Simulation summary

Crystal & Symmetry & Functional & Remark & Result & expt. \\
\hline
cubic MgZn$_3$S$_4$ & P$\bar{4}$3m, No. 215 & G0W0 with the Wannier-Mott model (from r2SCAN) & with the binding by the Wannier-Mott model & calculated optical gap by G0W0 and the Bethe-Salpeter equation 4.00 eV; energy of the lowest direct exciton by G0W0 and the Bethe-Salpeter equation 4.00 eV & Zn0.75Mg0.25S (alloy, P63mc): band gap 3.95 eV (film, 300 K, optical transmission) \\
rhombohedral Y$_3$IrO$_6$ & R$\bar{3}$, No. 148 & G0W0 with the Bethe-Salpeter equation (from r2SCAN) & - & calculated optical gap by G0W0 and the Bethe-Salpeter equation 2.28 eV; energy of the lowest direct exciton by G0W0 and the Bethe-Salpeter equation 2.28 eV; calculated binding energy of the exciton that the optical gap counts 1.77 eV & - \\
cubic KBaBiWO$_6$ & F$\bar{4}$3m, No. 216 & G0W0 with the Wannier-Mott model (from r2SCAN) & with the binding by the Wannier-Mott model & calculated optical gap by G0W0 and the Bethe-Salpeter equation 3.20 eV; energy of the lowest direct exciton by G0W0 and the Bethe-Salpeter equation 3.20 eV & - \\
cubic pyrochlore yttrium pyrogermanate & - & G0W0 with the Bethe-Salpeter equation (from r2SCAN) & estimated for the indirect exciton, with the direct one at 5.74 eV & calculated optical gap by G0W0 and the Bethe-Salpeter equation 5.57 eV & - \\
monoclinic P$_2$Te$_2$O$_9$ & Cc, No. 9 & G0W0 with the Bethe-Salpeter equation (from r2SCAN) & - & calculated optical gap by G0W0 and the Bethe-Salpeter equation 5.14 eV; energy of the lowest direct exciton by G0W0 and the Bethe-Salpeter equation 5.16 eV; calculated binding energy of the exciton that the optical gap counts 0.90 eV & band gap 4.3 eV \\
monoclinic tritin octafluoride (Sn$_3$F$_8$) & P2$_1$/c, No. 14 & G0W0 with the Bethe-Salpeter equation (from r2SCAN) & estimated for the indirect exciton, with the direct one at 5.47 eV & calculated optical gap by G0W0 and the Bethe-Salpeter equation 5.28 eV & - \\
calcite-type indium orthoborate & R$\bar{3}$c, No. 167 & G0W0 with the Bethe-Salpeter equation (from r2SCAN) & estimated for the indirect exciton, with the direct one at 5.70 eV & calculated optical gap by G0W0 and the Bethe-Salpeter equation 5.22 eV & band gap 5.4 eV (powder) \\
cubic HgCd$_3$S$_4$ & P$\bar{4}$3m, No. 215 & G0W0 with the Wannier-Mott model (from r2SCAN) & with the binding by the Wannier-Mott model & calculated optical gap by G0W0 and the Bethe-Salpeter equation 1.74 eV; energy of the lowest direct exciton by G0W0 and the Bethe-Salpeter equation 1.74 eV & - \\